First-principles data

r2SCAN+D3(BJ) run on CsNa2RbS2 (P4mm) finished: formation energy = -1.36 eV per atom
PET-OMat-S (machine-learned potential) run on Nb5In (P-62m) finished: formation energy = 0.22 eV per atom
DFT (LDA) run on N3NbVZr (P6322) finished: formation energy = -1.43 eV per atom
DFT-r2SCAN run on NiPdSn (I4/mmm) finished: formation energy = -0.24 eV per atom
DFT (LDA) run on Cu2PtTi (I4/mmm) finished: formation energy = -0.44 eV per atom
DFT-PBEsol run on inverse perovskite Ba3PbO (Pm-3m) finished: formation energy = -1.47 eV per atom
r2SCAN+D3(BJ) run on CN4Si3 (Pm) finished: formation energy = -0.51 eV per atom
DFT-r2SCAN run on Ge3SiTi4Zr4 (I4mm) finished: formation energy = -0.82 eV per atom
PET-OMat-S (machine-learned potential) run on FeGa2Se4 (I-4) finished: formation energy = -0.44 eV per atom
PET-OMat-S (machine-learned potential) run on Cd3Ga3Bi3SeS2 (Cm) finished: formation energy = -0.28 eV per atom
r2SCAN+rVV10 run on CuMgPd2 (P4/mmm) (remark: doubtful: it includes the strain energy of another functional's geometry) finished: formation energy = -0.46 eV per atom
SevenNet-0 (machine-learned potential) run on CaS4Zn3 (Amm2) finished: formation energy = -1.01 eV per atom
DFT-HSE06 run on In3S3Sb (Cm) finished: formation energy = -0.48 eV per atom
DFT-r2SCAN run on In5P3Sb2 (I-4m2) finished: formation energy = -0.28 eV per atom
BLYP run on MgCuO2 (P4/mmm) finished: formation energy = -1.52 eV per atom
rev-vdW-DF2 run on GeSiSrZn2 (I4mm) (remark: doubtful: it includes the strain energy of another functional's geometry) finished: formation energy = -0.36 eV per atom
MACE-MPA-0 (machine-learned potential) run on Sb3O4I (P4/mmm) finished: formation energy = -1.22 eV per atom
DFT-r2SCAN run on GaAl2B2N5 (Imm2) finished: formation energy = -1.09 eV per atom
rev-vdW-DF2 run on Ni2W (Immm) (remark: doubtful: it includes the strain energy of another functional's geometry) finished: formation energy = -0.09 eV per atom
DFT (LDA) run on MoRu3 (Pmmn) (remark: doubtful: it includes the strain energy of another functional's geometry) finished: formation energy = -0.03 eV per atom
DFT-PBEsol run on Al3HfMnTiZr (P3m1) finished: formation energy = -0.29 eV per atom
BEEF-vdW run on YHfIr2Al (I-4m2) finished: formation energy = -0.86 eV per atom
DFT-r2SCAN run on HfSiO4 (I-4m2) finished: formation energy = -3.12 eV per atom [measured: HfSiO4 (I41/amd): formation enthalpy = -2050 kJ/mol, or -3.542 eV/atom (powder, 298 K, drop solution calorimetry)]
DFT-r2SCAN run on Ti3WZn2 (P4/mmm) finished: formation energy = -0.18 eV per atom
MS1 run on C4Si2Ti3V3 (P3m1) (remark: doubtful: it includes the strain energy of another functional's geometry) finished: formation energy = -0.65 eV per atom
DFT-HSE06 run on Mg2Ni3Si Laves phase (remark: doubtful: it includes the strain energy of another functional's geometry) finished: formation energy = -0.48 eV per atom
DFT-PBEsol run on Ge2InSrZn (Imm2) finished: formation energy = -0.31 eV per atom
DFT-r2SCAN run on AlOSc3 (Cmmm) finished: formation energy = -1.54 eV per atom
PET-MAD-S 1.6 (machine-learned potential) run on S7SeZn8 (P3m1) finished: formation energy = -1.00 eV per atom
r2SCAN+D3(BJ) run on Al6AsP2Sb3 (P3m1) finished: formation energy = -0.37 eV per atom
DFT-r2SCAN run on Co2LiSn (Fm-3m) finished: formation energy = 0.13 eV per atom
DFT-r2SCAN run on Al2Co4InMn (Pmmm) (remark: doubtful) finished: formation energy = -0.22 eV per atom